tetragonal GdSnN in P4/nmm, no. 129 | DFT-PBEsol | lattice constant a: 4.050 Å | lattice constant c: 7.756 Å | density: 7.571 g/cm³ | mean distance to the nearest neighbour: 2.535 Å | shortest distance from Sn to its first shell of neighbours: 3.127 Å | longest distance from Sn to its first shell of neighbours: 3.127 Å
triclinic GaPSe3Te in P1, no. 1 | DFT-PBEsol | lattice constant a: 5.661 Å | lattice constant b: 5.882 Å | lattice constant c: 6.252 Å | density: 4.785 g/cm³ | mean distance to the nearest neighbour: 2.306 Å | mean distance from P to its 4 nearest neighbours: 2.296 Å
monoclinic Sn2S3 (tin sesquisulfide) in C2/m, no. 12 | r2SCAN+D3(BJ) | lattice constant a: 6.671 Å | lattice constant b: 3.845 Å | lattice constant c: 9.250 Å | density: 4.809 g/cm³ | mean distance to the nearest neighbour: 2.640 Å | mean distance from S to its 3 nearest neighbours: 2.667 Å [expt.: Sn2S3 (ottemannite, Pnma): density 4.806 g/cm³ (calculated from X-ray cell)]
trigonal Pb3S2Se in P-3m1, no. 164 | DFT-r2SCAN | lattice constant a: 4.272 Å | lattice constant c: 10.46 Å | density: 7.680 g/cm³ | mean distance to the nearest neighbour: 3.008 Å
ScIn in P4/mmm | DFT-r2SCAN | lattice constant a: 3.240 Å | lattice constant c: 4.247 Å | density: 5.952 g/cm³ | mean distance to the nearest neighbour: 3.124 Å | mean distance from Sc to its 12 nearest neighbours: 3.162 Å
AuSbAs in P3m1 | DFT-r2SCAN | lattice constant a: 3.944 Å | lattice constant c: 4.904 Å | density: 9.894 g/cm³ | mean distance to the nearest neighbour: 2.758 Å
tetragonal HfZr3Pd2 in P4mm, no. 99, P = 4 GPa | DFT-r2SCAN | lattice constant a: 3.294 Å | lattice constant c: 10.65 Å | density: 9.551 g/cm³ | mean distance to the nearest neighbour: 2.862 Å | shortest distance from Zr to its first shell of neighbours: 2.863 Å | longest distance from Zr to its first shell of neighbours: 3.705 Å
hexagonal BaAuGe in P-6m2, no. 187 | DFT-PBEsol | lattice constant a: 4.423 Å | lattice constant c: 4.829 Å | density: 8.260 g/cm³ | mean distance to the nearest neighbour: 2.874 Å
orthorhombic GaAlBP3 in Imm2, no. 44 | DFT-r2SCAN | lattice constant a: 3.601 Å | lattice constant b: 3.619 Å | lattice constant c: 15.93 Å | density: 3.206 g/cm³ | mean distance to the nearest neighbour: 2.204 Å | mean distance from P to its 4 nearest neighbours: 2.245 Å
orthorhombic VNi5 in Cmmm, no. 65 | DFT-PBEsol | lattice constant a: 3.490 Å | lattice constant b: 10.39 Å | lattice constant c: 3.516 Å | density: 8.974 g/cm³ | mean distance to the nearest neighbour: 2.442 Å
RbTlPdF3Br in Pm, -1% biaxial strain in the (001) plane | DFT-r2SCAN | lattice constant a: 6.337 Å | lattice constant b: 3.815 Å | lattice constant c: 6.584 Å | density: 5.728 g/cm³ | mean distance to the nearest neighbour: 2.276 Å | shortest distance from Rb to its first shell of neighbours: 2.805 Å
trigonal Na3In2GaO6 in P-31m, no. 162, uniaxially strained by -1% along [0001] | DFT-r2SCAN | lattice constant a: 5.410 Å | lattice constant c: 5.600 Å | density: 5.433 g/cm³ | mean distance to the nearest neighbour: 2.171 Å | shortest distance from In to its first shell of neighbours: 2.186 Å | longest distance from In to its first shell of neighbours: 2.186 Å
InGa4N3As2 in R3m | DFT-r2SCAN | lattice constant a: 3.576 Å | lattice constant c: 44.52 Å | density: 5.915 g/cm³ | mean distance to the nearest neighbour: 2.060 Å
monoclinic InAl4Sb5 in Cm, no. 8 | DFT-r2SCAN | lattice constant a: 14.65 Å | lattice constant b: 4.421 Å | lattice constant c: 10.82 Å | density: 4.528 g/cm³ | mean distance to the nearest neighbour: 2.686 Å | β of the conventional cell: 119.5 °
orthorhombic V3PdCu in Fmm2, no. 42 | DFT-r2SCAN | lattice constant a: 4.269 Å | lattice constant b: 4.270 Å | lattice constant c: 14.46 Å | density: 8.134 g/cm³ | mean distance to the nearest neighbour: 2.562 Å | mean distance from Cu to its 14 nearest neighbours: 2.752 Å
SrInClBr2 in P21/m, -1.2% biaxial strain in the (001) plane | DFT-r2SCAN | lattice constant a: 7.629 Å | lattice constant b: 4.657 Å | lattice constant c: 9.610 Å | density: 3.870 g/cm³ | mean distance to the nearest neighbour: 3.043 Å | shortest distance from Sr to its first shell of neighbours: 2.937 Å
Ba4Hf3O10 in I4/mmm, at 2 GPa | DFT-r2SCAN | lattice constant a: 4.158 Å | lattice constant c: 30.01 Å | density: 7.968 g/cm³ | mean distance to the nearest neighbour: 2.242 Å | shortest distance from Ba to its first shell of neighbours: 2.625 Å | longest distance from Ba to its first shell of neighbours: 2.951 Å
monoclinic W5Mo3 in Pm, no. 6 | DFT-r2SCAN | lattice constant a: 5.037 Å | lattice constant b: 5.060 Å | lattice constant c: 5.037 Å | density: 15.61 g/cm³ | mean distance to the nearest neighbour: 2.594 Å | β of the conventional cell: 90.01 °
tetragonal Rh5Co in P4/mmm, no. 123, P = 6 GPa | DFT-PBEsol | lattice constant a: 2.641 Å | lattice constant c: 10.98 Å | density: 12.43 g/cm³ | mean distance to the nearest neighbour: 2.587 Å | shortest distance from Co to its first shell of neighbours: 2.533 Å | longest distance from Co to its first shell of neighbours: 2.641 Å
orthorhombic InAl3PAs3 in Pmm2, no. 25, P = 2 GPa | DFT-r2SCAN | lattice constant a: 4.016 Å | lattice constant b: 4.016 Å | lattice constant c: 11.37 Å | density: 4.087 g/cm³ | mean distance to the nearest neighbour: 2.437 Å | shortest distance from As to its first shell of neighbours: 2.430 Å
cubic KSrRhH6 in F-43m, no. 216 | DFT-r2SCAN | lattice constant a: 7.732 Å | density: 3.387 g/cm³ | mean distance to the nearest neighbour: 1.903 Å | shortest distance from K to its first shell of neighbours: 2.747 Å | longest distance from K to its first shell of neighbours: 2.747 Å
monoclinic Ru5Ge in P2/m, no. 10 | DFT-r2SCAN | lattice constant a: 3.772 Å | lattice constant b: 3.785 Å | lattice constant c: 6.089 Å | density: 11.61 g/cm³ | mean distance to the nearest neighbour: 2.604 Å | β of the conventional cell: 108.0 °
tetragonal GaAl2N3 in P4/nmm, no. 129, P = 10 GPa | DFT-r2SCAN | lattice constant a: 2.865 Å | lattice constant c: 12.18 Å | density: 5.501 g/cm³ | mean distance to the nearest neighbour: 1.992 Å | shortest distance from N to its first shell of neighbours: 1.972 Å | longest distance from N to its first shell of neighbours: 2.141 Å
tetragonal Mn2CoZn in P4mm, no. 99 | DFT-r2SCAN | lattice constant a: 2.990 Å | lattice constant c: 6.019 Å | density: 7.225 g/cm³ | mean distance to the nearest neighbour: 2.527 Å | shortest distance from Co to its first shell of neighbours: 2.460 Å | longest distance from Co to its first shell of neighbours: 3.017 Å
monoclinic CaC2N2S2 in C2/c, no. 15 | DFT-HSE06 | lattice constant a: 9.941 Å | lattice constant b: 6.387 Å | lattice constant c: 7.827 Å | density: 2.088 g/cm³ | mean distance to the nearest neighbour: 1.497 Å | β of the conventional cell: 89.69 ° [expt.: a = 9.617, b = 6.424, c = 7.872 Å (single crystal, single-crystal diffraction, on the paper's own axes)]
Sn2GeSi in Pmm2, -1.5% uniaxial strain along [010] | DFT-r2SCAN | lattice constant a: 4.245 Å | lattice constant b: 4.233 Å | lattice constant c: 6.148 Å | density: 5.082 g/cm³ | mean distance to the nearest neighbour: 2.551 Å | shortest distance from Sn to its first shell of neighbours: 2.594 Å
MgCd2SeTe2 in Cm, at 4 GPa | DFT-r2SCAN | lattice constant a: 14.55 Å | lattice constant b: 4.408 Å | lattice constant c: 6.179 Å | density: 5.394 g/cm³ | mean distance to the nearest neighbour: 2.607 Å | shortest distance from Mg to its first shell of neighbours: 2.495 Å
monoclinic MgSnP2O8 in C2/m, no. 12 | DFT-r2SCAN | lattice constant a: 7.917 Å | lattice constant b: 5.265 Å | lattice constant c: 6.558 Å | density: 4.046 g/cm³ | mean distance to the nearest neighbour: 1.606 Å | β of the conventional cell: 91.27 °
TiCoCu in Cmcm | DFT-PBEsol | lattice constant a: 3.027 Å | lattice constant b: 12.44 Å | lattice constant c: 3.879 Å | density: 7.746 g/cm³ | mean distance to the nearest neighbour: 2.469 Å
BaWAs3 in C2/m, at 1.5 GPa | DFT-r2SCAN | lattice constant a: 17.00 Å | lattice constant b: 4.563 Å | lattice constant c: 7.328 Å | density: 6.455 g/cm³ | mean distance to the nearest neighbour: 2.587 Å | shortest distance from As to its first shell of neighbours: 2.379 Å
cubic Pt3Rh in Pm-3m, no. 221 | DFT-r2SCAN | lattice constant a: 3.906 Å | density: 19.18 g/cm³ | mean distance to the nearest neighbour: 2.762 Å | mean distance from Pt to its 12 nearest neighbours: 2.762 Å
monoclinic Mg8SeSTe6 in Pm, no. 6, uniaxially strained by +2% along [010] | DFT-HSE06 | lattice constant a: 7.197 Å | lattice constant b: 9.105 Å | lattice constant c: 7.654 Å | density: 3.546 g/cm³ | mean distance to the nearest neighbour: 2.632 Å | shortest distance from Se to its first shell of neighbours: 2.585 Å